Formula, Symmetry, Case, Functional, Volume per atom [Å³ per atom], experimental value
cubic NiMoSi, No. 216, -, LDA, 13.8, -
rock-salt NaCl, Fm-3m, +2% uniaxial strain along [001], revPBE, 24.7, unstrained NaCl (Fm-3m): volume = 22.19 Å³/atom (diffraction)
NaCl-type potassium iodide, -, at 2 GPa, GGA-PBE, 40.2, KI (Fm-3m) at ambient pressure: volume = 43.78 Å³/atom (diffraction)
Ba2TaRuO6, P4/mmm, -, GGA-PBEsol, 13.1, -